DFT results

The (10-10) surface of Y2Ni3Cu [P63/mmc] (13.2 Å film) was studied in r²SCAN+rVV10, where its calculated band gap equals 0.00 eV.
Within DFT-LDA, Ga4N3As [Cm] is found to have a calculated band gap of 0.00 eV.
The (100) surface plane of cobalt zirconium germanide (Co2ZrGe2) [I4/mmm, No. 139] (7.5 Å thin film) was studied in HSE06 hybrid DFT, where its calculated band gap equals 0.00 eV.
Within HSE06 hybrid DFT, the (100) surface of PdAu [Pmma] (9.3 Å film) is found to have a calculated band gap of 0.00 eV.
A free-standing 2D crystal of Sn3S4Se2 [C2/m, No. 12] (thickness 1 layer) was studied in HSE06@PBE, where its calculated band gap equals 1.71 eV.
a ZnSnPSb(010) slab [Cc, No. 9] (4.2 Å thin film) was studied in HSE06 hybrid DFT, where its calculated band gap equals 1.25 eV.
Within DFT-LDA, copper gold aluminum selenide (CuAuAl2Se4) [I-4, No. 82] is found to have a calculated band gap of 0.44 eV.
A free-standing 2D crystal of Hf3VS2Se6 [Cm, No. 8] (2 monolayers) was studied in rVV10, where its calculated band gap equals 0.00 eV.
Within GGA-PBEsol, calcium germanide (CaGe3) [I4/mmm, No. 139] is found to have a calculated band gap of 0.00 eV. When it is measured, the band gap is 0 eV (a metal, no gap).
Within GGA-PBEsol, an In4GeS3(001) slab [Pmmn, No. 59] (8.5 Å thin film) is found to have a calculated band gap of 0.00 eV.
Within HSE06 hybrid DFT, the (010) surface plane of lanthanum gallium silicide (La3GaSi) [P21/m, No. 11] (7.3 Å thin film) is found to have a calculated band gap of 0.00 eV.
The (110) surface plane of barium silver antimonide (BaAg2Sb2) [P4/nmm, No. 129] (7.2 Å thin film) was studied in optB88-vdW, where its calculated band gap equals 0.00 eV.